First-principles data

| compound | space group | case | theory | remark | electron work function [eV] | experiment |
|---|---|---|---|---|---|---|
| Fe | Fd-3m | (001) surface, 4.4 Å film | DFT-PBE | - | 4.01 | Fe (Im-3m): work function 4.4 eV ((001) face, approximate value) |
| B2 AlFe(110) surface | - | 8.0-Å-thick slab | DFT-PBEsol | - | 4.64 | - |
| Cu3Pt(110) surface | Pmmm | 6.5-Å-thick slab | DFT-PBE | - | 5.01 | - |
| Ta2AsP | Imm2 | (010) surface, 6.8 Å film | DFT-PBEsol | - | 4.78 | - |
| As2Ru2Sr(100) surface | I4/mmm | 8.3-Å-thick slab | r²SCAN+SOC | - | 4.01 | - |
| S2Zr | - | neutral Zr-site vacancy in a sheet, supercell of 36 atoms at an in-plane biaxial strain of -0.75% | DFT-r2SCAN | - | 6.81 | - |
| MoN2W(11-20) surface | P3m1 | 8.8-Å-thick slab | DFT-PBE | - | 4.16 | - |
| Al2CuTi(110) surface | P4/mmm | 8.1-Å-thick slab | rev-vdW-DF2 | - | 4.38 | - |
| AsMn(001) surface | Pnma | 6.0-Å-thick slab | rev-vdW-DF2 | - | 5.04 | - |
| Al3Cu(010) surface | C2/m | 8.3-Å-thick slab | PW91 | - | 4.08 | - |
| L12 TiPt3 | Pm-3m | (111) surface, 6.8 Å film | optB88-vdW | - | 5.39 | work function 5.02 eV (single crystal, (111) face, ultraviolet photoelectron spectroscopy) |
| Ge2NiPd(010) surface | Pmn21 | 16.7-Å-thick slab | DFT-PBE | - | 4.31 | - |
| Ge2HfSi2Ti(110) surface | F222 | 8.7-Å-thick slab | r²SCAN+SOC | - | 4.02 | - |
| PtTe2 | - | (10-10) film, about 10 Å thick | DFT-PBE | - | 4.85 | - |
| CuSe | Pmmn | ultrathin sheet, 2-layer slab | DFT (LDA) | - | 4.97 | - |
| AgAuSn(100) surface | I4mm | 9.2-Å-thick slab | DFT-PBEsol | - | 4.31 | - |
| GeSb2Se2Te2 | - | P at the Te position (3-fold site) in a sheet, 1/8 substitution | DFT-PBEsol | doubtful | 5.05 | - |
| gamma-CuTi(001) surface | P4/nmm | 17.8-Å-thick slab | DFT-PBEsol | - | 4.19 | - |
| CsCl-type FeRh(110) surface | - | 8.5-Å-thick slab | DFT-PBEsol | - | 4.90 | - |
| CNNbTa(11-20) surface | R3m | 7.9-Å-thick slab | DFT-PBE | - | 3.86 | - |
| hcp Ni(10-10) surface | - | 17.2-Å-thick slab | DFT-r2SCAN | - | 4.73 | Ni (phase not stated): work function 5.22 eV (one particular crystal face) |
| GaSb(110) surface | P4/mmm | 5.8-Å-thick slab | DFT-PBE | - | 4.76 | GaSb (F-43m): work function 4.76 eV (single crystal, (110) face, p-type) |
| face-centered cubic Mg(311) surface | - | 5.4-Å-thick slab | DFT-r2SCAN | - | 3.76 | Mg (P63/mmc): work function 3.68 eV (polycrystal, photoelectric) |
| AlIn2N5Sc2(100) surface | C2/m | 4.6-Å-thick slab | DFT-r2SCAN | - | 5.05 | - |
| Hf2N5W2(010) surface | C2/m | 6.4-Å-thick slab | rev-vdW-DF2 | - | 3.21 | - |
| graphite (C) | P63/mmc | ultrathin sheet, 2-layer slab | vdW-DF2 | - | 4.54 | C (P63/mmc): work function 4.8 eV (film, 7 layers, Kelvin probe force microscopy in ultra-high vacuum) |
| AuPd2(001) surface | Cmcm | 7.9-Å-thick slab | revPBE | - | 5.02 | - |
| N2VW(100) surface | Imm2 | 4.2-Å-thick slab | DFT-PBEsol | - | 4.17 | - |
| BeCaPb2Ti(100) surface | P4/nmm | 6.7-Å-thick slab | DFT-PBE | - | 3.77 | - |
| HfMoSi(010) surface | Pnma | 5.2-Å-thick slab | DFT-PBE | - | 4.03 | - |
| C2TaZr(10-10) surface | R-3m | 4.6-Å-thick slab | DFT-PBEsol | - | 4.21 | - |
| FeSi-type GeRu(001) surface | - | 7.2-Å-thick slab | WC | - | 4.75 | - |